DFT results

With MS2, we obtain for D022 VNi$_{3}$ a formation energy of -0.21 eV per atom.

Calculations on cubic zirconia (Fm$\bar{3}$m) with HSE06 yield a formation energy of -3.54 eV per atom. Experiment gives ZrO2 (phase not stated) a formation enthalpy of -1100.6 kJ/mol (298 K).

With BEEF-vdW, we obtain for HoAu3 (Pmmn) a formation energy of -0.72 eV per atom.

Calculations on tetragonal pentatantalum trisilicide with MS2 yield a formation energy of -0.54 eV per atom. When it is measured, the formation enthalpy is -335.4 kJ/mol.

With HSEsol, we obtain for AlB2-type scandium diboride (P6/mmm) a formation energy of -0.93 eV per atom. Experimentally, it has a formation enthalpy of -307 kJ/mol (298 K, solute-solvent drop calorimetry).

With BLYP, we obtain for hexagonal tungsten carbide (P$\bar{6}$m2) a formation energy of -0.05 eV per atom. Measurements on it find a formation enthalpy of -38 kJ/mol (298 K).

Calculations on A15 Cr$_{3}$Ga with vdW-DF-cx yield a formation energy of -0.06 eV per atom. As measured, it has a formation enthalpy of -47.1 kJ/mol (give or take 0.019, by high-temperature direct synthesis calorimetry).

Calculations on nickel oxide (Fm$\bar{3}$m) with PBE yield a formation energy of -0.63 eV per atom. In experiments on NiO (Fm-3m), the formation enthalpy is -1.242 eV/atom (298 K, Kubaschewski thermochemical tables).

Calculations on thio-LISICON Li$_{4}$GeS$_{4}$ with rVV10 yield a formation energy of -1.13 eV per atom.

Calculations on corundum-type Mg4Ta2O9 (P-3c1) with PBE yield a formation energy of -2.82 eV per atom.

With optB86b-vdW, we obtain for zircon erbium orthovanadate a formation energy of -3.22 eV per atom.

With LDA, we obtain for osmium digermanide (C2/m) a formation energy of -0.13 eV per atom.

Calculations on Nb$_{4}$AlC$_{3}$ (P6$_{3}$/mmc) with B3LYP yield a formation energy of -0.64 eV per atom.

Calculations on chalcopyrite silver indium telluride with r²SCAN+D4 yield a formation energy of -0.35 eV per atom. When it is measured, the formation enthalpy is -123 kJ/mol.

Calculations on lithium iodide (Fm$\bar{3}$m) with BEEF-vdW yield a formation energy of -1.22 eV per atom. When it is measured, the formation enthalpy is -271 kJ/mol (cubic).

With PBEsol, we obtain for RuGa$_{2}$ (Fddd) a formation energy of -0.43 eV per atom. Measurements on it find a formation enthalpy of -123 kJ/mol, or -0.425 eV per atom (give or take 0.017, by direct synthesis calorimetry).

With r2SCAN, we obtain for Bi2CdS4 (C2/m) a formation energy of -0.53 eV per atom.

With BEEF-vdW, we obtain for α-beryllium bromide a formation energy of -1.03 eV per atom. Experiment gives it a formation enthalpy of -1.222 eV/atom (298 K).

With r²SCAN+D3, we obtain for lacunar spinel GaV$_{4}$Se$_{8}$ (F$\bar{4}$3m) a formation energy of -0.92 eV per atom.

Calculations on K$_{3}$Ta$_{2}$AsS$_{11}$ (Cc) with revPBE (remark: it relaxed far from the starting structure) yield a formation energy of -0.81 eV per atom.

With rev-vdW-DF2, we obtain for ZnSO4·7H2O (P212121) a formation energy of -1.14 eV per atom. Experiment gives ZnSO4·7H2O (P212121) a formation enthalpy of -3077.8 kJ/mol for ZnSO4(H2O)7 (298 K).

With r²SCAN+D3, we obtain for L12 FePt3 (Pm-3m) a formation energy of -0.29 eV per atom. Measurements on it find a formation enthalpy of -82.78 kJ/mol (high-temperature direct synthesis calorimetry).

Calculations on thallium(I) oxide (R$\bar{3}$m) with vdW-DF3-opt2 yield a formation energy of -0.65 eV per atom. When Tl2O (R-3m) is measured, the formation enthalpy is -43.18 kcal/mol (298 K).

Calculations on gold(III) chloride (P2$_{1}$/c) with BEEF-vdW yield a formation energy of -0.39 eV per atom. Experimentally, it has a formation enthalpy of -118.4 kJ/mol (298 K).